DFT results

At the B3LYP level, rock-salt sodium iodide shows an isotropic modulus of rigidity of 8.14 GPa, a polycrystalline elastic modulus E of 20.6 GPa, a Poisson's ratio of a randomly oriented polycrystal of 0.263, a C11 of 26.0 GPa, a C12 of 8.7 GPa and a C13 of 8.7 GPa. When NaI (Fm-3m) is measured, the shear modulus is 8.4 GPa, the Young's modulus is 21.85 GPa (NaCl structure, polycrystal, 298 K, Voigt-Reuss-Hill average of single-crystal constants, from single-crystal elastic constants), the Poisson's ratio is 0.274 (298.15 K), the C11 is 30.35 GPa (single crystal) and the C12 is 8.8 GPa (295 K). At the revPBE+D3 level, alpha-lanthanum sulfide shows a compressional wave velocity v_p of 4.94 km/s, a shear sound velocity of 2.71 km/s and a θ_Debye of 311 K. In the lab, La2S3 (Pnma) shows a Debye temperature of 317 K (α). At the HSE06 level, chalcopyrite silver gallium sulfide shows a volume per atom of 22 A^3/atom. Experimentally, AgGaS2 (I-42d) has a volume of 21.15 Å³/atom (diffraction). According to r²SCAN, potassium triniobate [#63] (remark: without LO-TO splitting) has a top zone-centre optical mode of 993 cm-1. According to vdW-DF2, ErAu [Pm-3m] has a volume per atom of 25 A^3/atom. As measured, it has a volume of 21.94 Å³/atom (diffraction). At the optB88-vdW level, europium monoxide [#225] shows a bulk modulus B_0 of 105 GPa. In experiments on it, the bulk modulus is 92 GPa (single crystal, 78 K, adiabatic). According to PBE0, VAg2I3O11 [#61] has a ΔE_f of -0.6 eV/atom. According to BLYP, barium hexaferrite (BaFe12O19) has a magnetic moment per atom of 0.6 μB/atom. Experiment gives BaFe12O19 (P63/mmc) a saturation moment per atom of 0.625 μB (M-type hexaferrite, magnetoplumbite).